PBEsol predicts that cubic YbPdAu<sub>4</sub> in F-43m (remark: doubtful: two programs disagree under PBEsol) has a formation enthalpy of -0.4 eV atom⁻¹. rVV10 gives ScInS3 in Cmc21 a volume per atom of 24 Å³/atom. PET-OMAD-S (machine-learned potential) predicts that Sr2PdPtSn6 in Amm2 has a formation enthalpy of -0.6 eV atom⁻¹. HSE06 gives tetragonal RuPt in P4/mmm (+1.8% shear strain between [100] and [001]) a lowest optical phonon frequency at Γ (imaginary shown as negative) of 161.5 cm⁻¹. rSCAN gives trigonal Ta<sub>5</sub>W in P-3m1 a D(E) averaged from about 0.2 eV below to about 0.2 eV above E<sub>F</sub> of 1.101 states/eV per atom. r2SCAN gives monoclinic Sr<sub>2</sub>SiS<sub>4</sub> in P2<sub>1</sub>/m a computed VBM–CBM gap of 3.4 eV. Experimentally, Sr2SiS4 (P21/m) has an optical gap of 4.35 eV (roughly, the onset of absorption, at an unstated temperature, by diffuse reflectance, on a powder). PBEsol gives cubic Pt<sub>4</sub>ZnGa<sub>3</sub>Ge<sub>4</sub> in P-43m a volume per atom of 18 Å³/atom. r2SCAN predicts that monoclinic Ca<sub>2</sub>NiN<sub>2</sub> in C2/m has a lowest optical phonon frequency at Γ (imaginary shown as negative) of 137.2 cm⁻¹.